r2SCAN run on cubic ScZrRhIr (F-43m) finished: mean atomic volume = 17.2 A^3/atom
r2SCAN run on tetragonal Pd2Au (I4/mmm) finished: mean atomic volume = 15.8 A^3/atom
r²SCAN+rVV10 run on monoclinic FrNbOBr4 (C2) finished: mean atomic volume = 30.1 A^3/atom
r²SCAN+rVV10 run on TlBeCrTe3 (P21/m) finished: mean atomic volume = 27.5 A^3/atom
r2SCAN run on cubic TaFeRuAl (F-43m) finished: mean atomic volume = 13.7 A^3/atom
r2SCAN run on hexagonal Ca5Ir19Si12 (P-62m) finished: mean atomic volume = 15.6 A^3/atom
r2SCAN run on La2IrPdP2O2 (P-4m2) finished: mean atomic volume = 17.8 A^3/atom
r²SCAN+rVV10 run on tetragonal Ba4SbP (P4/mmm) finished: mean atomic volume = 41.2 A^3/atom
r2SCAN run on tetragonal La6Ag3N2 (I4/mmm) finished: mean atomic volume = 27.8 A^3/atom
r2SCAN run on monoclinic Ag5GaAl6 (C2/m) finished: mean atomic volume = 16.5 A^3/atom
r2SCAN run on Ba2AgAu3Ga4 (P-4m2) finished: mean atomic volume = 22.9 A^3/atom
r²SCAN+rVV10 run on rhombohedral Cs4ErY3Se8 (R-3m) finished: mean atomic volume = 31.8 A^3/atom
r²SCAN+rVV10 run on CsAsS (C2/m) finished: mean atomic volume = 32.4 A^3/atom
r²SCAN+rVV10 run on monoclinic Sn4GeS6 (Cc) finished: mean atomic volume = 27.9 A^3/atom
r²SCAN+rVV10 run on monoclinic C6H9BBr3P (P21/c) finished: mean atomic volume = 13.6 A^3/atom [experiment: volume 14.34 Å³/atom (143 K, diffraction)]
r2SCAN run on monoclinic Ti8MoSi2 (C2/m) finished: mean atomic volume = 16.3 A^3/atom
r²SCAN+rVV10 run on monoclinic C16H6O8Pb2 (C2/m) finished: mean atomic volume = 10.9 A^3/atom [experiment: volume 11.31 Å³/atom (298 K, diffraction)]
r²SCAN+rVV10 run on orthorhombic NaTl2MgBr5 (Cmc21) finished: mean atomic volume = 30.5 A^3/atom
r2SCAN run on monoclinic AgPtF6 (C2/c) finished: mean atomic volume = 13.5 A^3/atom
r2SCAN run on tetragonal Ca4CdO5 (I4/m) finished: mean atomic volume = 13.6 A^3/atom
r²SCAN+rVV10 run on monoclinic Ba3NSe (C2/c) finished: mean atomic volume = 35.8 A^3/atom
r2SCAN run on tetragonal Mg4Pd3In (P4/mmm) finished: mean atomic volume = 17.1 A^3/atom
r2SCAN run on tetragonal AgZnSn (I4/mmm) finished: mean atomic volume = 19.8 A^3/atom
r2SCAN run on Sr2Zn2Ga (C2/m) finished: mean atomic volume = 26.6 A^3/atom
r²SCAN+U run on MnRhVO6 (P-31c) finished: mean atomic volume = 9.5 A^3/atom
r²SCAN+U+rVV10 run on orthorhombic Cs5CrCl8 (Cmmm) finished: mean atomic volume = 43.1 A^3/atom
r2SCAN run on monoclinic CsKBiO3 (C2/c) finished: mean atomic volume = 21.9 A^3/atom
r2SCAN run on tetragonal Ca2Pd3AgSb4 (P-4m2) finished: mean atomic volume = 23.1 A^3/atom
r2SCAN run on orthorhombic Li2ScCl5 (Cmcm) finished: mean atomic volume = 23.7 A^3/atom
r2SCAN run on cubic ScCo2Al (Fm-3m) finished: mean atomic volume = 13.2 A^3/atom
r²SCAN+rVV10 run on orthorhombic AgMnIn2Se4 (Fmm2) finished: mean atomic volume = 27.3 A^3/atom
r2SCAN run on triclinic Li11Nb12O36 (P1) finished: mean atomic volume = 10.8 A^3/atom